Calculated properties

- rhombohedral AlB (R3m, #160): r2SCAN meta-GGA formation energy per atom 0.05 eV per atom
- ScAsSe (P4/nmm): r2SCAN+rVV10 volume 19.4 Å3/atom
- monoclinic Ag3F8 (P21/c, #14): r2SCAN meta-GGA calculated energy band gap 0.74 eV
- perovskite O3VY (Pnma, #62): r2SCAN+rVV10 density 5.60 g cm⁻³, E_compound − E_competing phases -53 meV per atom, cohesive energy (E_coh) 6.93 eV per atom
- orthorhombic Ga2O5Ti (Cmcm, #63): r2SCAN meta-GGA formation energy per atom -2.51 eV per atom
- cubic Co4Sb12Sn (Im-3, #204): r2SCAN meta-GGA formation energy per atom -0.05 eV per atom
- trigonal Hg5Se4Te (P3m1, #156): r2SCAN+rVV10 formation energy per atom -0.20 eV per atom
- Co3Al (Fm-3m): r2SCAN meta-GGA net magnetic moment μ 1.22 μB per atom
- A15 GeMo3 (Pm-3n, #223): isotropic Eliashberg theory in r2SCAN T_c obtained from the isotropic Eliashberg equations with the r²SCAN functional 1.2 K; vs measured: superconducting temperature 1.43 K
- tetragonal Ag2AlBS4 (I-4, #82): r2SCAN meta-GGA volume 18.6 Å3/atom
- orthorhombic nickel orthoarsenate: PBEsol+DMFT at 600 K fraction of states at the poorer edge of the gap from a single magnetic species in dynamical mean-field theory 0.00 %
- tetragonal Fe3Rh(101) slab (P4/mmm, #123): r2SCAN meta-GGA surface energy 2.56 J m-2